{"compound": "C4H6N4O3S2", "space_group": "P-1", "system": "-1.5% biaxial strain in the (100) plane", "method": "r2SCAN+D3(BJ)", "volume [Å3/atom]": 10.3, "expt.": "unstrained C4H6N4O3S2 (P-1): volume 10.81 Å³/atom (100 K, diffraction)"}
{"compound": "Mo2 Se8 Zr1", "space_group": "P-3m1, no. 164", "method": "GFN1-xTB (tight binding)", "volume [Å3/atom]": 27.6}
{"compound": "MoCo", "space_group": "Pmma", "method": "LDA", "volume [Å3/atom]": 12.2}
{"compound": "FeB4", "space_group": "Pnnm", "system": "+3% biaxial strain in the (001) plane", "method": "PET-OMat-S (machine-learned potential)", "volume [Å3/atom]": 7.4, "expt.": "unstrained FeB4 (Pnnm): volume 7.28 Å³/atom (diffraction)"}
{"compound": "MnIn12", "space_group": "Im-3", "system": "at 1 GPa", "method": "PET-OMat-S (machine-learned potential)", "volume [Å3/atom]": 25.4}
{"compound": "In1 O8 Sc1 Ta2", "space_group": "P2, no. 3", "method": "SevenNet-l3i5 (machine-learned potential)", "volume [Å3/atom]": 12.3}
{"compound": "Bi2 O8 Pd1 Pt1", "space_group": "P2/m, no. 10", "method": "PET-OMat-S (machine-learned potential)", "volume [Å3/atom]": 13.4}
{"compound": "C1 Zn4", "space_group": "Pm-3m, no. 221", "method": "r2SCAN", "volume [Å3/atom]": 14.2}
{"compound": "Mn2 Nb1 O8 Ta1", "space_group": "P2, no. 3", "method": "SevenNet-0 (machine-learned potential)", "volume [Å3/atom]": 11.4}
{"compound": "Ba1 In1 Sr1 Zn6", "space_group": "P-3m1, no. 164", "system": "P-3m1 order with 100% unlike pairs", "method": "r2SCAN", "volume [Å3/atom]": 22.0}
{"compound": "La4Ni6Au2SiGe7", "space_group": "I-42m", "system": "+1% biaxial strain in the (001) plane", "method": "r2SCAN", "volume [Å3/atom]": 18.0}
{"compound": "Hg2 Pb1 Te3", "space_group": "P-3m1, no. 164", "method": "SevenNet-l3i5 (machine-learned potential)", "volume [Å3/atom]": 31.1}
{"compound": "Ca4SbSe2Cl", "space_group": "I4/mmm", "method": "HSE06", "volume [Å3/atom]": 27.9}
{"compound": "In2 S8 Zn5", "space_group": "I-4m2, no. 119", "system": "-1.6% uniaxial strain along [110]", "method": "PET-OMat-S+D3(BJ) (machine-learned potential)", "volume [Å3/atom]": 21.2}
{"compound": "MnN", "space_group": "I4/mmm", "method": "TM", "volume [Å3/atom]": 8.9}
{"compound": "I1 K1 Ni1 O6", "space_group": "P312, no. 149", "method": "vdW-DF-C09", "volume [Å3/atom]": 14.6}
{"compound": "Re2IrNi3Ga2", "space_group": "P-4m2", "method": "LDA", "volume [Å3/atom]": 12.4}
{"compound": "brownmillerite Sr2In2O5", "space_group": "Ima2", "system": "-0.5% uniaxial strain along [010]", "method": "SevenNet-0 (machine-learned potential)", "volume [Å3/atom]": 16.1, "expt.": "unstrained Sr2In2O5 (Ima2): volume 15.46 Å³/atom (diffraction)"}
{"compound": "monoclinic Cu2SiS3", "space_group": "Cc", "method": "r2SCAN+D3(BJ)-ATM", "volume [Å3/atom]": 17.2}
{"compound": "Al2 Eu1 Pt1", "space_group": "R3m, no. 160", "method": "HSE12s", "volume [Å3/atom]": 23.3}
{"compound": "chalcopyrite CdSnAs2", "space_group": "I-42d", "system": "-1.5% biaxial strain in the (110) plane", "method": "r2SCAN", "volume [Å3/atom]": 27.9}
{"compound": "Cu3 O6 Sc1", "space_group": "Cmmm, no. 65", "system": "-0.5% uniaxial strain along [010]", "method": "r2SCAN", "volume [Å3/atom]": 10.2}
{"compound": "Ge1 Sn1 Te4", "space_group": "Cmc21, no. 36", "method": "r2SCAN+rVV10", "volume [Å3/atom]": 31.6}
{"compound": "Cd1 Mg1 Se2", "space_group": "R-3m, no. 166", "method": "r2SCAN", "volume [Å3/atom]": 21.8}